Calculated properties

RhCu (Pmma)
functional: PET-OMat-S (machine-learned potential)
energy relative to the P-6m2 order: 24.72 meV/atom

PdPt3SiGe3 (Pm)
functional: MACE-MPA-0 (machine-learned potential)
volume: 16 Å³ per atom

Cu1 Ga1 O4 Si1 (Cc), (001) in-plane biaxial strain of +3%
functional: GGA-PBE
longest distance from Ga to its first shell of neighbours: 2.064 Å
strain normal to the (001) plane: -1.810 %

zinc-blende molybdenum mononitride
functional: GGA-PBE
density of states within about 0.2 eV of the Fermi level: 1.081 states/eV per atom
mean Fermi velocity: 3.723 10⁵ m/s
energy relative to the P63/mmc structure: 324.1 meV/atom

K3Sb (Fm-3m), at 2 GPa
functional: r²SCAN
lowest optical phonon at the zone centre (negative if imaginary): 79.21 cm⁻¹

cubic cesium lead triiodide
functional: GGA-PBEsol
bulk modulus: 17 GPa
measured: CsPbI3 (Pnma): bulk modulus 14 GPa (powder, synchrotron XRD in a diamond anvil cell)

Br1 N1 Os1 (P-6m2)
functional: GGA-PBE
remark: doubtful: it includes the strain energy of another functional's geometry
formation energy: 1.0 eV per atom

MgSnO3 (R-3), R-3 order with 62% unlike pairs
functional: MACE-MPA-0 (machine-learned potential)
energy relative to the R-3 order with 25% unlike pairs: 114.1 meV/atom

Cd1 S1 Se1 Zn1 (P3m1)
functional: GGA-PBEsol
remark: without LO-TO splitting
highest zone-center phonon: 279 cm⁻¹

ordered AlSe0.5S0.5 (P-6m2), (0001) in-plane biaxial strain of +1.6%
functional: GGA-PBEsol
calculated band gap: 1.1 eV

Al3 Co1 Pt4 (P3m1)
functional: GGA-PBEsol
magnetic moment: 0.1 μB per atom

Ge3Si3N8 (R-3m)
functional: PET-OMat-S (machine-learned potential)
formation energy: -0.4 eV per atom